DFT results

* CdS2Te3Zn4 (R3m, #160), +1.6% biaxial strain in the (10-10) plane: PBEsol (remark: without LO-TO splitting) highest phonon wavenumber at q = 0 (without LO–TO splitting) 310 1/cm
* lanthanum indium selenide LaInSe2 (Pmn2_1, #31): HISS computed minimum direct band gap 1.937 eV, harmonic mean of the directional hole effective masses 0.289 m_0, isotropic shear modulus μ (Hill approximation) 32.59 GPa, E_Hill 81.52 GPa, Poisson's ratio (Hill) 0.251, polycrystalline longitudinal elastic wave velocity vl 3.919 km s⁻¹
* AsCs2PSr2 (P4mm, #99): PET-OMAD-S (machine-learned potential) elastic tensor component C44 4.00 GPa, Poisson's ratio (Hill) 0.311, polycrystalline longitudinal elastic wave velocity vl 2.780 km s⁻¹, polycrystalline shear wave velocity 1.457 km s⁻¹, Debye characteristic temperature from elastic data 143.6 K
* cadmium mercury zinc selenide Cd5HgZn2Se8 (P3m1, #156): r2SCAN harmonic mean of the directional hole effective masses 0.271 m_0
* Cd2Se3TeZn2 (R3m, #160): PET-OMAD-S (machine-learned potential) min. optical phonon freq. at Γ (imag. as negative) 28.62 1/cm
* Cs2F2H4K3Na (C2, #5), +1.5% biaxial strain in the (001) plane: DD-PBE0 computed minimum direct band gap 6.180 eV
* Ga4P2AsSb (I-4): GFN1-xTB (tight binding) isotropic shear modulus μ (Hill approximation) 31.69 GPa, E_Hill 81.40 GPa, elastic tensor component C11 92.16 GPa, elastic tensor component C12 47.70 GPa, elastic tensor component C13 48.66 GPa, elastic tensor component C33 91.71 GPa
* MgCd3Se2S2 (Cmm2): PBEsol (remark: doubtful) ε∞ (isotropic average) 6.210, static refractive index n(0) averaged over directions 2.492
* calcium tin oxide CaSnO2 (Pmmn, #59): r²SCAN+D3(BJ) harmonic mean of the directional hole effective masses 0.758 m_0
* BeMg3S2Te2 (Cm, #8): SevenNet-l3i5 (machine-learned potential) cell volume per atom 25.4 Å³ per atom
* D019 Fe3Sn (P63/mmc): BLYP magnetic moment per atom 1.77 μB/atom; vs measured: saturation moment per atom 1.7 μB (single crystal, 2 K, SQUID magnetometry)
* BeCd3SeTe3 (Pmm2, #25): PBEsol cell volume per atom 29.3 Å³ per atom
* Ca2BeN2 (I4/mmm): HSE06 highest phonon frequency at q = 0 for the cell used in the calculation 1239 1/cm
* BrI2In (P-1, #2): HSE06+D3 (remark: without LO-TO splitting) highest phonon wavenumber at q = 0 (without LO–TO splitting) 225 1/cm
* TaCuAl (P4/nmm): PBEsol cell volume per atom 15.1 Å³ per atom
* FK2O2Rh (P-3m1, #164): r²SCAN+D3(BJ) ΔEf -1.82 eV atom⁻¹
* ZrTaMn2 (Cmmm): PBEsol+DMFT largest persistent d-electron local moment in the paramagnet 0.320 μB, largest equal-time local magnetic moment of any d shell 1.873 μB, mass enhancement m*/m 1.382
* intermetallic YPt2Pd (Cmmm, #65): HSE06 computed electronic band gap 0.00 eV
* barium aluminum tantalum oxide Ba2AlTaO6 (Fm-3m, #225): HSE06+BSE electron–hole binding energy of the lowest direct excitonic state 0.764 eV, n_BSE(589 nm) 2.200
* In3NP2 (Imm2): r2SCAN isotropic shear modulus μ (Hill approximation) 38.74 GPa, E_Hill 100.7 GPa, Poisson's ratio (Hill) 0.300, empirical-model Hv 5.849 GPa, polycrystalline longitudinal elastic wave velocity vl 5.048 km s⁻¹, polycrystalline shear wave velocity 2.700 km s⁻¹
* platinum palladium silicide Pt5PdSi3 (Amm2, #38): LDA average DOS within approximately ±0.2 eV of the Fermi level 0.221 states/eV per atom
* In3GaSe3S (R3m): HSE06+D3(BJ) min. optical phonon freq. at Γ (imag. as negative) 22.22 1/cm
* AlAs4GaMgSn (I-4, #82): PET-MAD-S 1.6 (machine-learned potential) polycrystalline shear wave velocity 2.588 km s⁻¹, Debye characteristic temperature from elastic data 292.9 K
* intermetallic Cu3Al (I4/mmm, #139): PBEsol average DOS within approximately ±0.2 eV of the Fermi level 0.318 states/eV per atom, mean magnitude of the group velocity on the Fermi surface 9.495 10⁵ m/s, direction-averaged Drude plasma frequency 8.379 eV, ωp (basal plane) 8.551 eV, intraband plasma energy for polarisation parallel to the c axis 8.023 eV, ⟨ρλ⟩ (orientational average) 7.353 10⁻¹⁶ Ω m²
* strontium bismuth tin oxide SrBi2SnO6 (R3, #146), at 4 GPa: r2SCAN static εr 37.3
* Lu3S2Te (P-3m1, #164): HSE06 min. optical phonon freq. at Γ (imag. as negative) 75.49 1/cm
* scandium indium sulfide Sc2In2S (R-3m, #166), -1% uniaxial strain along [11-20]: PBEsol (remark: without LO-TO splitting) highest phonon wavenumber at q = 0 (without LO–TO splitting) 377 1/cm
* barium gold phosphide Ba2AuP (Fm-3m, #225): r2SCAN ΔEf -1.06 eV atom⁻¹
* AsGa6P4Sb (P3m1, #156): PBEsol computed electronic band gap 0.00 eV
* cadmium mercury zinc sulfide Cd2Hg3ZnS6 (Cm, #8): r2SCAN harmonic mean of the directional hole effective masses 0.257 m_0
* Cs2ScAlTe4 (C2): r2SCAN shortest Te nearest-neighbour distance 2.638 Å, maximum distance from Te to its first-shell neighbors 2.772 Å
* CdCl2I4IrRb (C2, #5): PBEsol ε∞ (isotropic average) 4.343, static refractive index n(0) averaged over directions 2.084